Ag2EuGeSi [I4mm, #107] was studied in PET-OMat-S (machine-learned potential), where its G_Hill equals 37.00 GPa, its Young's modulus E in the Hill approximation equals 94.13 GPa, its elastic stiffness c11 equals 114.8 GPa, its elastic stiffness c12 equals 30.66 GPa, its elastic stiffness c13 equals 54.49 GPa and its elastic stiffness c33 equals 113.9 GPa.
SnCuNi2 [Pmmn, #59] was studied in PET-OMat-S (machine-learned potential), where its cell volume per atom equals 13 A^3/atom. In the lab, SnCuNi2 (Fm-3m) shows a volume of 13.05 Å³/atom (diffraction).
Within PET-OMAD-S (machine-learned potential), TaRuCo2 [P4/mmm] (+2.4% uniaxial strain along [100], other dimensions held) (remark: without LO-TO splitting) is found to have a maximum zone-center phonon frequency (no LO-TO splitting) of 235 cm⁻¹.
Re5Mo3 [P4/mmm, #123] (using the Mo3Cr5 cell parameters) was studied in PBEsol+SOC, where its computed band-gap energy equals 0.0 eV.
Within r²SCAN+D3(BJ), VSn2Se5S [Cm, #8] is found to have a V-site bond length averaged over the 6 nearest neighbours of 2.517 angstrom.
Pt3Co3FeMn [P4mm, #99] was studied in GGA-PBEsol, where its density of electronic states g(E) within roughly 0.2 eV on either side of the Fermi level equals 1.139 states/eV per atom, its spin polarization near the Fermi level equals -6.23 % and its maximum spin magnetic moment on a single atom equals 2.971 Bohr magnetons.
GaZn2AuSr [I4mm, #107] was studied in PET-OMat-S (machine-learned potential), where its elastic stiffness c44 equals 21.83 GPa, its Poisson's ratio (Hill) equals 0.347, its longitudinal sound speed in the polycrystalline material equals 3.297 km/s, its polycrystalline transverse sound velocity equals 1.594 km/s and its Debye temperature ΘD from the average sound velocity equals 191.9 K.
Within HSE06+D3, CH3Cl [Cmc21] is found to have a cell parameter a of 6.378 angstrom, a b-axis lattice constant of 5.076 angstrom, a lattice constant c of 7.593 angstrom, a density of 1.364 g/cm3, a mean nearest-neighbour distance of 1.224 angstrom and a shortest center-to-vertex distance in the C coordination polyhedron of 1.086 angstrom.
Within DFT-LDA, MnTe2 [Cmce, #64] is found to have a reflectivity R(λ = 589 nm) of 46.43 %, a refractive index at 589 nm of 3.103, a k at 589 nm of 2.517, a refractive index at 193 nm of 1.781 and a k at 193 nm of 1.653.
Ti3Te4 [R-3m, #166] was studied in rev-vdW-DF2, where its cell volume per atom equals 25 A^3/atom.
Zn13Ni [C2/m, #12] was studied in HSE, where its cell volume per atom equals 14 A^3/atom.
Within SevenNet-0 (machine-learned potential), AgLa2Sb2O [C2/m, #12] is found to have a formation energy from the elements of -1.6 eV atom⁻¹.
MoN [Pnma] was studied in WC (remark: doubtful: it includes the strain energy of another functional's geometry), where its relative energy E_rel (reference: P63/mmc structure) equals -4.08 meV/atom.
CuGeF4 [C2/c, #15] (under 3 GPa pressure) was studied in HSE, where its computed band-gap energy equals 3.2 eV.
TaTiCo2 [P4/mmm] (-4.5% uniaxial strain along [001]) was studied in DFT-LDA, where its computed band-gap energy equals 0.0 eV.
Within BLYP, H4MnAs3NS6 [R3] (+2.25% biaxial strain in the (0001) plane) is found to have a maximum spin magnetic moment on a single atom of 4.469 Bohr magnetons.